{"compound": "C2N2Te3", "space_group": "Pnma, No. 62", "method": "r²SCAN+rVV10", "length of lattice vector a [angstrom]": 10.17, "unit cell dimension b [angstrom]": 14.62, "c-axis length [angstrom]": 4.758, "D_calc [g/cm^3]": 4.085, "mean nearest-neighbour (NN) spacing [angstrom]": 1.644}
{"compound": "Ge2N2O", "space_group": "Imm2, No. 44", "system": "+1% isotropic strain within the (100) plane", "method": "HSE06@PBE", "calculated bandgap energy [eV]": 4.0}
{"compound": "Pd6AuAl2", "space_group": "Fmmm, No. 69", "method": "MACE-MPA-0 (machine-learned potential)", "lowest optical phonon frequency at Γ (imaginary shown as negative) [1/cm]": 48.06}
{"compound": "Ca2Al3Ga5", "space_group": "Amm2", "method": "HSE06", "calculated bandgap energy [eV]": 0.0}
{"compound": "chalcopyrite silver gallium telluride", "system": "+1.5% isotropic strain within the (001) plane", "experiment": "unstrained AgGaTe2 (chalcopyrite, I-42d): band gap = 1.32 eV (direct)", "method": "LDA", "calculated bandgap energy [eV]": 0.2}
{"compound": "Ta2CSeTe", "space_group": "P3m1, No. 156", "method": "r²SCAN+D3(BJ)", "elastic stiffness c33 [GPa]": 76.47, "elastic stiffness c44 [GPa]": 25.67, "ν_H": 0.203}
{"compound": "Ge5Se6", "space_group": "R-3m, No. 166", "method": "r²SCAN+rVV10", "heat of formation [eV atom⁻¹]": -0.2}
{"compound": "CdO", "space_group": "Fm-3m", "system": "-1% biaxial strain in the (110) plane", "experiment": "unstrained CdO (Fm-3m): optical gap = 2.2 eV", "method": "HSE06", "calculated bandgap energy [eV]": 0.9}
{"compound": "La2RhPt3Sn4", "space_group": "P-4m2, No. 115", "system": "at p = 4 GPa", "method": "BLYP", "density of states within about 0.2 eV of the Fermi energy [states/eV per atom]": 0.664}
{"compound": "MnRePt6Ni", "space_group": "Fmm2, No. 42", "method": "PET-OMat-S (machine-learned potential)", "mean atomic volume [Å³/atom]": 15}
{"compound": "C10H7Sb3", "space_group": "P-1, No. 2", "method": "HSE06+D3", "D_calc [g/cm^3]": 2.531, "mean nearest-neighbour (NN) spacing [angstrom]": 1.348, "length of lattice vector a [angstrom]": 7.887, "unit cell dimension b [angstrom]": 8.308, "c-axis length [angstrom]": 10.86, "average Sb-site bond length (first coordination sphere) [angstrom]": 1.886}
{"compound": "Mo2Au", "space_group": "I4/mmm, No. 139", "method": "HSEsol", "density of states within about 0.2 eV of the Fermi energy [states/eV per atom]": 0.508, "Fermi-surface average of v_F [10⁵ m/s]": 6.905}
{"compound": "Ba2AgSbO6", "space_group": "I4/m, No. 87", "system": "under uniaxial strain of -1.2% in the [001] direction", "method": "PBEsol", "CBM effective mass [m0]": 1.99}
{"compound": "Rh5TlAl4", "space_group": "P4/mmm, No. 123", "system": "shear strain of +2.4% between the [100] and [001] directions", "method": "HSE06", "density of states within about 0.2 eV of the Fermi energy [states/eV per atom]": 0.209, "elastic strain energy [meV atom⁻¹]": 1.356, "shear component of the stress tensor [GPa]": 1.316}
{"compound": "L12 Pd3Sn", "space_group": "Pm-3m, No. 221", "experiment": "volume = 15.71 Å³/atom (diffraction)", "method": "PET-OMAD-S (machine-learned potential)", "mean atomic volume [Å³/atom]": 16}
{"compound": "Sr2Lu2O5", "space_group": "P4/mmm, No. 123", "method": "PBEsol", "CBM effective mass [m0]": 0.36}
{"compound": "PuCo3C", "space_group": "Pm-3m, No. 221", "method": "PET-OMat-S (machine-learned potential)", "remark": "without LO-TO splitting", "maximum zone-center phonon frequency (no LO-TO splitting) [1/cm]": 489}
{"compound": "In5Ga3Te4Se4", "space_group": "P3m1", "system": "at 4 GPa", "method": "OFR2", "calculated bandgap energy [eV]": 0.3}
{"compound": "Ti3Co3NiPtAl2", "space_group": "Cm, No. 8", "system": "under uniaxial strain of -2.4% in the [010] direction", "method": "PBEsol", "mean atomic volume [Å³/atom]": 13}
{"compound": "AuCrS2", "space_group": "P2/c, No. 13", "method": "r2SCAN", "remark": "not the ground state; without LO-TO splitting", "maximum zone-center phonon frequency (no LO-TO splitting) [1/cm]": 397}
{"compound": "ScFeC2", "space_group": "Amm2", "system": "-0.8% biaxial strain in the (001) plane", "method": "r2SCAN", "remark": "doubtful", "element-resolved orbital moment for the most magnetic element [μ_B]": 0.042, "elastic strain energy [meV atom⁻¹]": 1.086, "average of the two in-plane principal stresses (tension taken as positive) [GPa]": -2.099}
{"compound": "BNH5Br", "space_group": "Cmc21, No. 36", "system": "with the lattice vectors of BNH5Cl", "method": "r²SCAN+D3(BJ)", "photon energy at which the absorption coefficient reaches 10 μm⁻¹ [eV]": 6.489, "optical reflectance for 589 nm light [%]": 7.884, "n(589 nm)": 1.781, "imaginary refractive index (589 nm)": 0.000, "n(193 nm)": 2.325, "imaginary refractive index (193 nm)": 0.116}
{"compound": "Y2Pt", "space_group": "Pnma, No. 62", "system": "+2% isotropic strain within the (100) plane", "method": "r2SCAN", "density of states within about 0.4 eV of the Fermi energy [states/eV per atom]": 0.894, "elastic strain energy [meV atom⁻¹]": 6.975, "average of the two in-plane principal stresses (tension taken as positive) [GPa]": 2.220}
{"compound": "potassium tetrahydridozincate", "space_group": "I4/mmm, No. 139", "method": "SevenNet-0 (machine-learned potential)", "heat of formation [eV atom⁻¹]": -0.2}
{"compound": "Mg5HgSTe5", "space_group": "Pmm2, No. 25", "method": "HSE06", "CBM effective mass [m0]": 0.19}
{"compound": "CsNa2PO4", "space_group": "I-42m, No. 121", "method": "HSE06", "CBM effective mass [m0]": 0.46}
{"compound": "SrCu2PbSb2", "space_group": "P-3m1", "method": "HSE06", "bulk modulus K [GPa]": 53}
{"compound": "LiTiRhSn", "space_group": "F-43m, No. 216", "method": "LDA", "mean atomic volume [Å³/atom]": 15}
{"compound": "Pt7Al", "space_group": "Fm-3m", "system": "+3% uniaxial strain along [111]", "method": "EAM (force field)", "mean atomic volume [Å³/atom]": 15}
{"compound": "Ni8AuCuSn2", "space_group": "P3m1", "method": "MACE-MPA-0 (machine-learned potential)", "remark": "without LO-TO splitting", "maximum zone-center phonon frequency (no LO-TO splitting) [1/cm]": 212}
{"compound": "InPbSb", "space_group": "P63mc, No. 186", "system": "-1.5% isotropic strain within the (0001) plane", "method": "HSE06", "calculated bandgap energy [eV]": 0.0}
{"compound": "CoNi3Ag4", "space_group": "R3m, No. 160", "method": "PET-OMat-S (machine-learned potential)", "mean atomic volume [Å³/atom]": 14}